Benchmark for brackebuschite (Pb2MnV2O8(OH))

Volume: lab: 12.91 Å³/atom (293 K, diffraction) | calculated: r2SCAN+U 12.96 Å³/atom